Simulation summary

NaLi2CrO4 (space group I-42m), at 5 GPa by MACE-MPA-0 (machine-learned potential) -> atomic volume 11 Å³ per atom
AlAg₂Ti (space group P4/mmm, no. 123) by PBEsol -> bulk modulus K 121 GPa
VMnLi₄As₃O₁₂ (space group P1, no. 1) by SOGGA -> atomic volume 12 Å³ per atom
Cu₅Pt₄Co₃ (space group P3m1, no. 156), +1.5% [11-20] uniaxial strain by r2SCAN -> atomic volume 13 Å³ per atom
GaLi₂Ba (space group R-3m, no. 166), using the BaCu₂Ga cell parameters by r2SCAN -> average DOS within approximately ±0.2 eV of the Fermi level 0.534 states/eV per atom, Fermi velocity averaged over the Fermi surface 4.537 10⁵ m/s
Bi₂SnZn (space group Pmmn, no. 59), -2% [001] uniaxial strain by MACE-MPA-0 (machine-learned potential) -> strain energy 0.893 meV per atom, uniaxial stress (+ tensile, − compressive) -0.498 GPa
NaGaO₂ (sodium gallate) (space group R-3m, no. 166) by PBEsol -> electron effective mass m* 0.25 mₑ
Zn₂SnPbS₄ (space group R3m, no. 160) by PBEsol -> mass density 6.097 g/cc, mean nearest-neighbour distance 2.664 Å, cell length a 3.798 Å, c-axis lattice parameter 38.26 Å, mean bond length between the S site and its 6 nearest neighbours 2.719 Å
RuCoF₆ (space group P312, no. 149) by PBEsol -> calculated energy gap 0.0 eV
Ni₅Ag₄ (space group I4/mmm, no. 139) by PBEsol -> average DOS within approximately ±0.2 eV of the Fermi level 1.099 states/eV per atom, spin polarization near E_F -50.40 %, maximum site-projected spin moment 0.534 μ_B
Al₄CN₂S (space group I-42m, no. 121) by r2SCAN -> elastic stiffness coefficient c33 226.7 GPa, elastic stiffness coefficient c44 139.0 GPa, isotropic Poisson ratio (VRH) 0.241, longitudinal wave speed c_L in a polycrystal 9.944 km/s, v_t (polycrystal) 5.811 km/s, Debye temperature from elastic wave velocities 825.0 K
FePt (space group R-3m, no. 166) by OFR2 -> net spin moment 1.6 Bohr magnetons per atom; vs measured: FePt (L1_0, P4/mmm): saturation moment per atom 1.7 μB (approximate value, magnetometry)
In₃Ti₂Hf₃ (space group Immm, no. 71) by PET-MAD-S 1.6 (machine-learned potential) -> E_form -0.2 eV/atom
CoV₃N₂ (space group P6₃/mmc, no. 194) by PBEsol -> E_form -0.8 eV/atom
ZnCoTaSc (space group P4mm, no. 99) by r2SCAN -> average DOS within approximately ±0.2 eV of the Fermi level 0.708 states/eV per atom, Fermi velocity averaged over the Fermi surface 2.628 10⁵ m/s
Pd₂MgCaSi₂ (space group P-3m1, no. 164), -0.5% [11-20] uniaxial strain by r2SCAN -> average DOS within approximately ±0.2 eV of the Fermi level 0.389 states/eV per atom, strain energy 0.217 meV per atom, uniaxial stress (+ tensile, − compressive) -0.767 GPa
Au₂Pd₆V (space group C2/m, no. 12), +3% shear, axes [001] and [010] by HSE06 -> calculated energy gap 0.0 eV
orthorhombic barium disilicide, +1.5% (010) biaxial strain, out-of-plane dimension fixed by PBEsol -> electron effective mass m* 0.35 mₑ
Ni₂Fe (space group P-3m1, no. 164) by EAM (force field) -> bulk modulus K 155 GPa
cubic perovskite lanthanum gallate by HSE06 -> E_form -2.8 eV/atom
Ge₅SiC₄ (space group Imm2, no. 44), under an applied pressure of 9 GPa by r2SCAN -> atomic volume 13 Å³ per atom
KMnCl₃ (potassium manganese chloride) (space group Pm-3m, no. 221), under an applied pressure of 4 GPa by HSE06 -> directional harmonic mean hole mass ⟨1/m_h*⟩⁻¹ 1.012 mₑ, maximum site-projected spin moment 4.491 μ_B; vs measured: KMnCl3 (β, Pnma) at ambient pressure: ordered moment 3.78 μB (for Mn, spiral magnetic structure)
HgCu5 (space group P-62m) by HSE06 -> calculated energy gap 0.0 eV
L12 YPd3 (space group Pm-3m) by r2SCAN -> cell length a 4.100 Å, mass density 9.834 g/cc, mean nearest-neighbour distance 2.899 Å; vs measured: a = 4.068 Å (diffraction)
Ni₇Pt (space group P-6m2, no. 187), (0001) biaxial strain, ε = +1.2% by r2SCAN -> cell length a 5.078 Å, c-axis lattice parameter 4.099 Å, mass density 10.99 g/cc, mean nearest-neighbour distance 2.498 Å, minimum first-shell distance around Pt 2.539 Å, longest Pt bond length in the first coordination shell 2.544 Å
HgSnSeTe (space group Amm2) by LDA -> atomic volume 27 Å³ per atom
Bi₈PdZnRh₂ (space group Fmmm, no. 69) by r2SCAN+D3(BJ)-ATM -> average DOS within approximately ±0.4 eV of the Fermi level 0.363 states/eV per atom
Li₂CAs₂ (space group I4/mmm, no. 139) by PBEsol (remark: doubtful) -> one-third of the trace of the high-frequency dielectric tensor 12.58, orientationally averaged refractive index in the long-wavelength limit 3.547
AgIn₄Ni (space group P4/mmm, no. 123) by LDA (remark: doubtful: it includes the strain energy of another functional's geometry) -> E_form 0.0 eV/atom
C₄H₅F₂NO₂ (space group P2₁/c, no. 14), under an applied pressure of 1.5 GPa by HSE06+D3(BJ) -> electron effective mass m* 2.43 mₑ
Hf₄Y₃LaO₁₄ (space group R-3m, no. 166), (0001) biaxial strain, ε = -1.5% by TPSSh -> calculated smallest direct gap 4.600 eV
bcc cesium by MACE-MPA-0 (machine-learned potential) -> bulk modulus K 31 GPa; vs measured: bulk modulus 2 GPa (300 K)